Calculations on PtGe4S2Se3 in R3m with DFT (PBEsol) yield a volume of 19.3 Å³ per atom.
Calculations on SbRh₃ in Pm3̄m (-1.2% biaxial strain in the (001) plane) with DFT (LDA) yield a volume of 14.6 Å³ per atom.
With SevenNet-0+D3(BJ) (machine-learned potential), we obtain for Cd3HgSe4 in Cm a volume of 29.0 Å³ per atom.
Calculations on YLiSTe in R-3m with DFT (PBEsol) yield a volume of 24.2 Å³ per atom.
Calculations on Sn₂Sb₂Te₃Se₂ in Cm with DFT (PBEsol) yield a volume of 30.4 Å³ per atom.
With OFR2, we obtain for cubic aluminum phosphide (-0.5% biaxial strain in the (110) plane) a volume of 20.2 Å³ per atom.
Calculations on SrBi2S6 in P-31m with mBEEF yield a volume of 28.6 Å³ per atom.
Calculations on L12 VNi₃ with DFT (PBEsol) yield a volume of 10.9 Å³ per atom. In experiments on VNi3 (I4/mmm), the volume is 11.31 Å³/atom (diffraction).
Calculations on BaLa₂SnO₆ in R3 (-3% uniaxial strain along [0001]) with PET-MAD-S 1.6 (machine-learned potential) yield a volume of 16.6 Å³ per atom.
With DFT (LDA), we obtain for In₂Al₂N₃As in Cm a volume of 15.3 Å³ per atom.
With PET-OMAD-S (machine-learned potential), we obtain for ordered Al₀.₅In₀.₅Te in P4/mmm a volume of 26.7 Å³ per atom.
With HSE06+D3, we obtain for oxygen in Cmcm (at 3 GPa) a volume of 10.6 Å³ per atom.
Calculations on Au₄Ag in C2/m with PET-OMat-S (machine-learned potential) yield a volume of 17.9 Å³ per atom.
Calculations on Ir6Cd3AlGa2 in Cmmm with DFT (r2SCAN) yield a volume of 15.1 Å³ per atom.
With DFT (PBEsol), we obtain for KHO in P2₁ a volume of 13.2 Å³ per atom. In the lab, KHO (P21/c) shows a volume of 14.04 Å³/atom (diffraction).
With DFT (PBEsol), we obtain for Cs3TeO4F in P-43m a volume of 25.7 Å³ per atom.
Calculations on ordered Sr₀.₇₅Ca₀.₂₅NiC in I4̄2m with PET-OMat-S (machine-learned potential) yield a volume of 17.6 Å³ per atom.
With DFT (PBEsol), we obtain for Rb₂AcYS₄ in P2/m a volume of 29.2 Å³ per atom.
Calculations on Pb₅SnS₄Se₂ in P3̄m1 with r²SCAN+rVV10 yield a volume of 26.8 Å³ per atom.
Calculations on Ca₃Sn₂PbTe₆ in C2/m with DFT (PBEsol) yield a volume of 31.7 Å³ per atom.
With DFT (r2SCAN), we obtain for ordered In₀.₅Ga₀.₁₂₅Al₀.₃₇₅As in I4̄m2 a volume of 25.5 Å³ per atom.
Calculations on NiAuAl₂ in R3m with EAM (force field) (remark: doubtful: it relaxed to a cell whose proportions differ from the given one's by over 8%) yield a volume of 15.6 Å³ per atom.
Calculations on ordered In₀.₂₅Ga₀.₂₅Al₀.₅N in R3̄m (-1% uniaxial strain along [0001]) with DFT (r2SCAN) yield a volume of 9.6 Å³ per atom.
With r²SCAN-L, we obtain for ordered In₀.₄Ga₀.₆P₀.₈As₀.₂ in R3m a volume of 23.0 Å³ per atom.